First-principles data

| Crystal | Symmetry | Case | Theory | Remark | Result | experiment |
|---|---|---|---|---|---|---|
| diamond-cubic Ge | - | - | PBE | - | cell volume per atom 24.0 A^3/atom | volume 22.63 Å³/atom (diffraction) |
| B1 N1 | #187 | ultrathin sheet, N = 2 layers | r2SCAN+rVV10 | doubtful | E_vac − E_CBM 1.05 eV | B1 N1 (cubic, F-43m): electron affinity -0.3 eV |
| Al1 Ga3 In2 N6 | #156 | Cd incorporated on the Ga sublattice (site 2 of 3), dopant: Cd, 16.7% | r2SCAN+D3(BJ) | doubtful: the moment doesn't fit the electron count, so bands are partly filled on this k-mesh | total spin moment per cell 0.888 Bohr magnetons; maximum local spin moment 0.327 Bohr magnetons | - |
| GeS2-II | - | neutral Ge monovacancy, 30 atoms per supercell | PBEsol | - | average outward movement of the atoms coordinating the defect site -0.634 Å; maximum host-atom displacement 0.962 Å | - |